DFT results

Calculations on TaW2Mo (C2/c) with PET-OMat-S (machine-learned potential) yield a bulk modulus of 259 GPa.
Calculations on CoCu2Ni (Cmmm) with DFT (PBEsol) yield an electronic density of states near the Fermi level (within about 0.2 eV) of 1.256 states/eV per atom, a ⟨v_F⟩ of 2.343 10⁵ m/s, a spin polarization near the Fermi level of -66.66 % and a maximum spin magnetic moment on a single atom of 1.643 μB.
With DFT (PBEsol), we obtain for CeIrAs (P6_3/mmc) a stiffness matrix element C44 of 38.42 GPa and a VRH Poisson's ratio of 0.419.
Calculations on Al3P2As (P3m1) (+2.4% biaxial strain in (0001), no Poisson relaxation) with DFT (PBE) yield an electron effective mass m* of 0.34 m₀.
Calculations on scheelite-type silver(I) perrhenate (+2.4% isotropic strain within the (100) plane) with DFT (PBEsol) (remark: doubtful) yield a directionally averaged hole effective mass (harmonic mean) of 2.122 m₀.
With PBE+D3, we obtain for SnGeSi2S8 (Pmmm) a mean atomic volume of 19.8 Å³/atom.
Calculations on Pb3Se2Te (P-6m2) with DFT (PBEsol) yield a mean atomic volume of 37.2 Å³/atom.
With CHGNet 0.3.0 (machine-learned potential), we obtain for Y3Ni13B2 (P6/mmm) (+0.5% biaxial strain in the (0001) plane) an E(ε) − E(0) of 0.365 meV atom⁻¹ and a direction-averaged in-plane stress σ_ip (positive for tension) of 0.916 GPa.
With WC, we obtain for ZnGa6SiN8 (Pm) a ΔE_f of -0.81 eV per atom.
With PET-OMat-S (machine-learned potential), we obtain for LiAu2 (P6/mmm) a mean atomic volume of 17.9 Å³/atom.
Calculations on InGaAl2Sb4 (Pmm2) with DFT (PBEsol) yield a bulk modulus of 50 GPa.
With DFT (PBEsol), we obtain for ScAl3O6 (R3) a ρ_calc of 3.986 g/cm^3, an average distance from each atom to its closest neighbor of 1.888 Å, an a of 4.920 Å, a unit cell dimension c of 13.23 Å and a ⟨d⟩ from the Sc site to its 6 NNs of 2.103 Å.
With DFT (PBEsol), we obtain for ThRu3Si2 (P6/mmm) (+2% isotropic strain within the (11-20) plane) a mean atomic volume of 16.5 Å³/atom.
Calculations on SnGeGaSb3Te8 (Pm) (uniaxially strained by +1.2% along [010]) with PBE+D3(BJ) yield an a of 7.216 Å, a cell parameter along the b axis of 4.211 Å, a unit cell dimension c of 13.61 Å, a ρ_calc of 6.728 g/cm^3, an average distance from each atom to its closest neighbor of 2.921 Å and a shortest center-to-vertex distance in the Sn coordination polyhedron of 2.999 Å.
Calculations on GeSi2 (Cm) (uniaxially strained by +1.6% along [010]) with B3LYP (remark: doubtful: the step to a band edge, which was taken from another method's bands, may not hold here) yield a calculated band gap E_g of 1.42 eV.
Calculations on cubic calcium titanium oxide with MACE-MPA-0 (machine-learned potential) yield a G_VRH of 101.2 GPa, a Young's modulus E in the Hill approximation of 255.7 GPa, a stiffness matrix element C11 of 332.5 GPa, a stiffness matrix element C12 of 104.1 GPa and a stiffness matrix element C44 of 93.31 GPa. In the lab, CaTiO3 (Pnma) shows a shear modulus of 106 GPa (ultrasonic interferometry).